orthorhombic TiV$_5$W$_6$ [Immm, #71] | PET-OMAD-S (machine-learned potential) (remark: without LO-TO splitting) | highest Γ-point phonon frequency 297 cm^-1
monoclinic MnCu$_2$Zn$_6$ [C2/m, #12] | r2SCAN (remark: not the ground state) | lowest zone-center optical phonon frequency (negative if imaginary) 109.2 cm^-1
tavorite LiPVO$_4$F | r2SCAN | lattice parameter a 5.157 Å | cell length b 5.300 Å | c lattice constant 7.271 Å [measured: a = 5.169, b = 5.309 Å (on the paper's own axes)]
orthorhombic CdHg$_2$Zn$_2$Se$_5$ [Imm2, #44] | PET-MAD-S 1.6 (machine-learned potential) | ΔH$_f$ -0.59 eV atom⁻¹
BaMg6Ga4 [P-6m2], neutral Mg vacancy (11-fold site), 33-atom cell, from the pure elements | PBEsol | formation energy E$_f$ 1.27 eV
trigonal Sc$_7$Hf$_2$ [P-31m, #162], neutral scandium vacancy (next to 6 Hf and 6 Sc), supercell of 27 atoms, under scandium-rich conditions | r2SCAN | formation energy E$_f$ 2.46 eV
tetragonal Hf$_2$Ti$_4$In$_2$C [I4/mmm, #139] | PBEsol | mean atomic volume 17.1 Å^3/atom
In2Te [Cmcm], (010) surface, 6.5 Å film | r2SCAN+SOC | WF 4.53 eV
orthorhombic Ti$_6$MoCo$_5$(001) slab [Immm, #71], d$_{slab}$ = 6.3 Å | PBEsol | surface energy 2.24 J/m²
Ba2MgPd4Sb3 [P-4m2], neutral Pd vacancy (site 1 of 3), 40-atom cell | PBEsol | DOS near E$_F$ (about ±0.4 eV) 0.474 states/eV per atom
tetragonal Y$_4$IrAg$_3$(110) slab [P4/mmm, #123], d$_{slab}$ = 4.9 Å | vdW-DF-C09 | WF 2.63 eV
tetragonal Pd$_5$HgSe [P4/mmm, #123], neutral mercury vacancy, relative to the pure elements, supercell of 28 atoms | SevenNet-0 (machine-learned potential) | formation energy E$_f$ 1.78 eV